Calculated properties

Cu6 Pd1 Rh1 (P4/mmm, no. 123) by GGA-PBEsol => average volume per atom 12 Å³/atom
Cl1 H1 K2 O1 (P2$_{1}$/m, no. 11) by LDA => average volume per atom 19 Å³/atom
CaY3Au4Li4 (Cm) by GGA-PBEsol => average volume per atom 20 Å³/atom
Cu2 Na1 P1 Se4 (I-42m, no. 121) by HSE => average volume per atom 23 Å³/atom
Cd1 Cu2 S1 Se1 Sn1 Te2 (Cm, no. 8) by r²SCAN => average volume per atom 26 Å³/atom
Cu3 Nb1 Ru3 Ta2 Ti3 (Cmm2, no. 35) by r²SCAN+rVV10 => average volume per atom 15 Å³/atom
Li2TaBiO6 (R3) by r²SCAN+rVV10 => average volume per atom 11 Å³/atom
Fe2 Ge2 Y1 (I4/mmm, no. 139) by LDA (remark: doubtful) => average volume per atom 15 Å³/atom
Ag2 S1 Se3 Y2 (Cm, no. 8), at 8 GPa by r²SCAN => average volume per atom 22 Å³/atom
hexagonal close-packed Pd by GGA-PBEsol => average volume per atom 15 Å³/atom; vs experiment: Pd (Fm-3m): volume 14.71 Å³/atom (diffraction)
Au1 K1 P2 (Cm, no. 8) by MACE-MPA-0 (machine-learned potential) => average volume per atom 27 Å³/atom
B1 N1 (P-6m2, no. 187), +1% uniaxial strain along [0001] by r²SCAN+rVV10 => average volume per atom 9 Å³/atom; vs experiment: unstrained B1 N1 (F-43m): volume 5.91 Å³/atom (diffraction)
CaPdCu2 (R3m) by HISS => average volume per atom 19 Å³/atom
Ag2 W1 (Immm, no. 71) by PET-OMat-S (machine-learned potential) => average volume per atom 17 Å³/atom
WC-type ZrS (P-6m2, no. 187), -2% biaxial strain in the (10-10) plane by LDA => average volume per atom 17 Å³/atom; vs experiment: unstrained ZrS (P4/nmm): volume 19.88 Å³/atom (diffraction)
Rb2TaCl6 (Fm-3m) by MACE-MPA-0 (machine-learned potential) => average volume per atom 30 Å³/atom
ordered Sn$_{0.5}$Si$_{0.125}$Ge$_{0.375}$ (R3m, no. 160) by r²SCAN+SOC => average volume per atom 28 Å³/atom
ordered CdS$_{0.6}$Se$_{0.4}$ (I-4m2, no. 119) by Stillinger-Weber (force field) => average volume per atom 26 Å³/atom
Cd1 S3 Se1 Zn3 (P3m1, no. 156) by r²SCAN => average volume per atom 22 Å³/atom
Ag1 Mg1 Zr4 (P4/mmm, no. 123) by GGA-PBEsol => average volume per atom 21 Å³/atom
Ge3 Mg4 N8 Si1 (P1, no. 1) by r²SCAN => average volume per atom 11 Å³/atom
As2 Ga2 In2 P1 Sb1 (Pm, no. 6) by HSE03+SOC => average volume per atom 26 Å³/atom
Bi1 Sb1 Sc2 (P6$_{3}$/mmc, no. 194) by PET-OMat-S (machine-learned potential) => average volume per atom 27 Å³/atom
ordered In$_{0.5}$Al$_{0.5}$Sb (P3m1, no. 156) by GGA-PBEsol => average volume per atom 32 Å³/atom